Simulation summary

| Crystal | Symmetry | Case | Functional | Remark | Result | experimental value |
|---|---|---|---|---|---|---|
| NiAl2S4 | P-3m1 | - | r2SCAN+U+rVV10 | - | E_exf per unit area 15.6 meV Å⁻²; exfoliation energy excluding the vdW contribution 2.54 meV Å⁻² | - |
| Ag3BiSe4 | C2/m | - | DFT-HSE06 | - | calculated band-gap energy 0.0 eV | - |
| Ti3Mn2Rh | P4/mmm | - | DFT-r2SCAN | - | G-modulus 68 GPa; Young's modulus 178 GPa | - |
| wurtz-stannite AgCd2GaS4 | - | - | DFT-HSE06 | - | calculated band-gap energy 2.2 eV | optical gap = 2.15 eV (orthorhombic, 300 K) |
| PtGaO4 | I4_1md | - | DFT-r2SCAN | - | elongation of the Wulff shape 1.34; equilibrium morphology flatness 1; relative area of the most exposed facet family in the Wulff construction 49 %; weighted surface energy of the Wulff shape 1.46 J m-2; E_f of a 5 nm nanoparticle -1.026 eV/atom; sphericity of the equilibrium crystal shape 0.92 | - |
| Sr2Ta2O7 | Cmc2_1 | - | DFT-r2SCAN | - | mean atomic volume 14 Å3/atom | volume = 13.84 Å³/atom (diffraction) |
| Nb2GeC MAX phase | P6_3/mmc | (10-10) surface plane | DFT-r2SCAN | - | surface energy 1.9 J m-2 | - |
| TmZnAlGe2 | P3m1 | (10-11) surface plane | RPBE | - | ΔE_H (RPBE) -0.039 eV; RPBE adsorption energy of CO -0.47 eV; E_ads(H) − E_ads(CO) (RPBE) 0.43 eV | - |
| NaPd2 | Fd-3m | - | DFT-r2SCAN | - | ΔEf -0.2 eV/atom | - |
| LaCu2Ga3 | P6/mmm | (11-21) surface plane | DFT-r2SCAN | - | surface energy 1.1 J m-2 | - |
| Y2Cu2Zn | Immm | (013) surface plane | DFT-r2SCAN | - | surface energy 1.2 J m-2 | - |
| Sr2Al2O5 | Ima2 | - | DFT-r2SCAN | - | mean atomic volume 12 Å3/atom | - |
| Dy4InSe3 | I4/mmm | - | r2SCAN+rVV10 | 4f moments left out | net spin moment 0.0 Bohr magnetons per atom | - |
| Fe6CoGe | R-3m | - | DFT-r2SCAN | - | density ρ 8.21 g/cm3; formation energy with respect to competing phases 20 meV per atom; crystal binding energy relative to isolated atoms 4.65 eV/atom; Fermi-level density of states 0.55 per eV per atom | - |
| Hf3AlC2 MAX phase | P63/mmc | - | DFT-r2SCAN | - | mean atomic volume 15 Å3/atom | - |
| Pb2CdI6 | P-31m | - | DFT-HSE06 | - | calculated band-gap energy 3.0 eV | - |
| W3B | Cmcm | (021) surface plane | DFT-r2SCAN | - | WF 4.8 eV | - |
| wurtzite ZnTe | P6_3mc | - | DFT-r2SCAN | - | density ρ 5.60 g/cm3; formation energy with respect to competing phases 6 meV per atom; crystal binding energy relative to isolated atoms 2.43 eV/atom | ZnTe (F-43m): cohesive energy = 2.28 eV per atom (heats of formation); ZnTe (zincblende, F-43m): density = 5.65 g/cm³ (300 K) |
| Ni5Ir3 | Cmmm | - | DFT-r2SCAN | - | ΔEf 0.1 eV/atom | - |
| RuPt8 | I4/mmm | point defect B(i) | DFT-r2SCAN | - | binding energy for single-B insertion 0.16 eV; excess volume of the cell with one added B atom over the pristine cell 9.7 Å³; B-induced change in net cell magnetic moment (one atom added) -0.30 μB | - |
| Cs2AuBr5 | I4mm | - | r2SCAN+rVV10 | - | G-modulus 6 GPa; Young's modulus 15 GPa | - |
| CaZnSiO4·H2O | Cc | - | DFT-r2SCAN | - | density ρ 3.35 g/cm3; formation energy with respect to competing phases -11 meV per atom; crystal binding energy relative to isolated atoms 4.98 eV/atom | density = 3.3 g/cm³ (clinohedrite, single crystal) |
| Mn5Si | C2/m | - | DFT-r2SCAN | 71% if the elements aren't told apart | relative area of the most exposed facet family in the Wulff construction 36 % | - |
| MnPt | P4/mmm | double counting: fixed, kelvin: 600 | r2SCAN+DMFT at 600 K with a fixed double counting | - | DMFT magnetic-ion character of the band-edge states (lesser of the two edge values, 0 if there is no gap or a broad band defines it) 0.00 % | - |
| Li2HfI6 | R-3 | (10-11) surface | r2SCAN+D4 | - | surface energy 0.1 J m-2 | - |
| Au2Ga2Sn | P63/mmc | (10-11) surface | DFT-r2SCAN | - | surface energy 0.8 J m-2 | - |
| Pb8Zr7WO24 | Pm-3m | - | r2SCANh | - | calculated band-gap energy 0.4 eV | - |
| double perovskite Ba2YSbO6 | Fm-3m | - | r2SCAN (on a learned potential's structures, which DFT didn't relax again where its forces were small, with any size correction from that potential's own relaxations) | - | Em (Cu_i, lowest-barrier path) 1.269 eV | - |
| ferroelectric orthorhombic ZrO2 | - | point defect O(i) | the study of a defect (r2SCAN, against HSE06's band edges) | - | defect formation energy at mid-gap under the most favorable growth conditions 1.48 eV; interstitial formation energy at mid-gap (elemental reference) 0.38 eV | - |
| K2NiF4-type Ba2ZrO4 | - | - | DFT-r2SCAN | - | bulk modulus B 117 GPa | - |
| ZnIn2SnN4 | I-42m | (102) surface plane | DFT-r2SCAN | - | surface energy 1.6 J m-2 | - |
| double perovskite Ca2AlNbO6 | - | - | DFT-r2SCAN | - | net spin moment 0.0 Bohr magnetons per atom | - |